tetragonal Na3PS4 (P-421c): theory against experiment

### Lattice constant c
| source | value | notes |
|---|---|---|
| LAK | 7.107 Å | calculated |
| r2SCAN meta-GGA | 7.114 Å | calculated |
| OFR2 | 7.013 Å | calculated |
| DFT (PBEsol) | 7.018 Å | calculated |
| DFT (PBE) | 7.15 Å | calculated |
| HSEsol | 7.031 Å | calculated |
| r2SCAN+rVV10 | 7.051 Å | calculated |
| PBE0 | 7.114 Å | calculated |
| B3LYP | 7.234 Å | calculated |
| vdW-DF-cx | 7.062 Å | calculated |
| DFT-LDA | 6.891 Å | calculated |
| vdW-DF2 | 7.22 Å | calculated |
| HSE06 hybrid DFT | 7.118 Å | calculated |
| optB86b-vdW | 7.041 Å | calculated |
| lab | 7.088 Å | tetragonal, powder XRD |
| lab | 7.083 Å | 300 K, diffraction |
| lab | 7.076 Å | tetragonal |

### Highest zone-center phonon (calculated without LO-TO splitting)
| source | value | notes |
|---|---|---|
| r2SCAN meta-GGA | 560 cm⁻¹ | calculated |
| DFT (PBEsol) | 551 cm⁻¹ | calculated |
| DFT-LDA | 556 cm⁻¹ | calculated |
| r2SCAN0 | 586 cm⁻¹ | calculated |
| DFT (PBE) | 540 cm⁻¹ | calculated |
| PBE0 | 578 cm⁻¹ | calculated |
| SCAN | 566 cm⁻¹ | calculated |
| HSE06 hybrid DFT | 576 cm⁻¹ | calculated |
| vdW-DF-cx | 541 cm⁻¹ | calculated |
| revPBE+D3 | 554 cm⁻¹ | calculated |
| r2SCAN+D3 | 565 cm⁻¹ | calculated |
| RPBE | 533 cm⁻¹ | calculated |
| HSE06+D3 | 587 cm⁻¹ | calculated |
| BLYP | 512 cm⁻¹ | calculated |
| lab | 570 cm⁻¹ | powder, 100 K, Raman |

### Volume
| source | value | notes |
|---|---|---|
| PBE+D3 | 20.29 Å³/atom | calculated |
| LAK | 21.24 Å³/atom | calculated |
| revTPSS | 21.49 Å³/atom | calculated |
| BLYP | 23.4 Å³/atom | calculated |
| r2SCAN meta-GGA | 21.32 Å³/atom | calculated |
| r2SCAN+D4 | 20.92 Å³/atom | calculated |
| DFT-LDA | 19.69 Å³/atom | calculated |
| DFT (PBEsol) | 20.8 Å³/atom | calculated |
| HSE06+D3 | 19.71 Å³/atom | calculated |
| optB88-vdW | 21.18 Å³/atom | calculated |
| DFT (PBE) | 22.05 Å³/atom | calculated |
| PBE0 | 21.58 Å³/atom | calculated |
| HSE06 hybrid DFT | 21.64 Å³/atom | calculated |
| revPBE | 23.35 Å³/atom | calculated |
| lab | 21.44 Å³/atom | 300 K, diffraction |